Calculated properties

When LiMnNpS4 (C2/c) is calculated with r2SCAN shifted to the HSE06 gap, the long-wavelength index of refraction is 3.01, the high-frequency relative permittivity is 9.06, the index of refraction at 589 nm is 2.35, the optical birefringence (λ → ∞) is 0.272, the optical anisotropy Δn (589 nm) is 0.711 and the E_onset (direct absorption, α = 1/μm) is 0.97 eV.
We ran r²SCAN on BaLaCuO4 (I4mm) and found that its magnetic moment per atom is 0.0 μB per atom.
When K2NaTlF6 (Fm-3m) is calculated with r²SCAN, the K/μ is 2.06, the compressional wave velocity is 4.11 km s⁻¹, the S-wave velocity V_S is 2.23 km s⁻¹, the mean sound velocity v_m is 2.49 km s⁻¹, the Debye temperature T_D is 292 K and the lower limit of lattice thermal conductivity is 0.74 W m-1 K-1.
We ran HSE on Cs2Y2NpS6 (C2/m) and found that its computed band-gap energy is 3.0 eV.
When Y2TiIr2 (C2/c) is calculated with r²SCAN, the Fermi-level density of states g(E_F) in the presence of SOC is 0.85 per eV per atom and the cohesive energy with SOC is 5.97 eV/atom.
We ran r²SCAN on silver(II,III) oxide (P21/c) and found that its bulk resistivity times mean free path along the axis where the product is largest is 48.7 ×10⁻¹⁶ Ω m² and its current spin polarization is 1 %.
When C14H15NO7 (P21) is calculated with r2SCAN + SOC, the spin-splitting energy ΔE (VB) is 0.00 meV and the spin-orbit-induced spin splitting in the conduction band is 0.00 meV.
We ran r2SCAN+rVV10 shifted to the HSE06 gap on FrPbBiCl6 (P312) and found that its real part of the refractive index at 589 nm with the electric field perpendicular to c is 1.88 and its refractive index n in the crystallographic c direction at λ = 589 nm is 1.87.
When V5Pd (Cmmm) is calculated with r²SCAN, the d(log moment)/d(log volume) is 9.23 and the modulus of hydrostatic compression is 163 GPa.
When Zr2RhZn2In6 (P4/mmm) is calculated with r²SCAN, the unscreened plasma frequency is 4.42 eV, the v_F,rms is 6.87 ×10⁵ m/s, the interconnect figure of merit ρλ is 19.1 ×10⁻¹⁶ Ω m², the lowest Drude plasma frequency is 3.79 eV, the highest plasma frequency ω_p in any direction is 4.71 eV and the resistivity scaling figure of merit ρλ for the best axis is 17.5 ×10⁻¹⁶ Ω m².
When Pd6AuZn (C2/m) is calculated with r²SCAN, the imaginary part of the dielectric constant due to interband transitions at 3 eV is 11 and the imaginary part of the dielectric constant due to interband transitions at 5 eV is 5.3.
When AgCrSe2 (P63/mmc) is calculated with r2SCAN shifted to the HSE06 gap, the real part of the refractive index at 589 nm with the electric field perpendicular to c is 3.50 and the refractive index n in the crystallographic c direction at λ = 589 nm is 3.66.
When BaCaSn3 (Cmcm) is calculated with r²SCAN, the imaginary part of the dielectric constant due to interband transitions at 0.5 eV is 16, the imaginary part of the dielectric constant due to interband transitions at 0.75 eV is 20, the imaginary part of the dielectric constant due to interband transitions at 1 eV is 20, the imaginary part of the dielectric constant due to interband transitions at 1.25 eV is 16, the imaginary part of the dielectric constant due to interband transitions at 1.5 eV is 18 and the imaginary part of the dielectric constant due to interband transitions at 2 eV is 13.
When VCo3 (Pm-3m) is calculated with r²SCAN, the elastic tensor component C11 is 296 GPa, the elastic tensor component C12 is 187 GPa and the elastic tensor component C44 is 187 GPa.
When gallium antimonate (Cmmm) is calculated with HSE, the computed band-gap energy is 3.0 eV.
We ran r²SCAN on Ru4Al3Ge (Pmmm) and found that its CIELAB lightness L* is 60, its redness (a*) is -1, its CIELAB b* is -16 and its metric chroma C*_ab is 16.
We ran r2SCAN+U on CoRuO4 (P21/c) and found that its electron effective mass m_n* (density of states) is 8.7 m0, its N_c at room temperature is 6.5e+20 cm⁻³, its energy offset of the next same-spin conduction band is 0.13 eV, its effective hole mass is 2.8 m0, its density of states effective mass of holes is 6.7 m0 and its effective DOS N_v (T = 300 K) is 4.3e+20 cm⁻³.
When Ho2Zn17 (R-3m) is measured, the volume is 16.00 Å³/atom (diffraction). When Ho2Zn17 (R-3m) is calculated with r²SCAN, the volume is 15 Å³ per atom.
We ran r²SCAN on La2Pt5Ga3 (Ibam) and found that its electric field gradient V_zz at La is 6.78 ×10²¹ V/m², its La-site field-gradient asymmetry parameter is 0.41, its La quadrupolar coupling magnitude is 33.8 MHz and its highest pure quadrupole resonance frequency of lanthanum is 7.11 MHz.
We ran r²SCAN on Sc2Hf2Co3 (R-3m) and found that its volume is 17 Å³ per atom.
When TaSiP (P4/nmm) is calculated with r²SCAN, the Fermi-level density of states g(E_F) in the presence of SOC is 0.24 per eV per atom and the cohesive energy with SOC is 5.84 eV/atom.
When MgRh2Bi (P4/mmm) is calculated with r²SCAN, the imaginary part of the dielectric constant due to interband transitions at 3 eV is 10 and the imaginary part of the dielectric constant due to interband transitions at 5 eV is 8.1.
We ran r2SCAN+rVV10 on KCaSbCl6 (P312) and found that its splitting of the top two valence bands is 1.17 eV.
We ran r²SCAN on RbIrF5 (C2/c) and found that its E above hull is 13 meV atom⁻¹, its cohesion energy is 3.90 eV/atom, its ρ is 5.33 g/cm3, its DFT+SOC formation energy is -2.171 eV/atom and its cohesive energy with SOC is 3.82 eV/atom.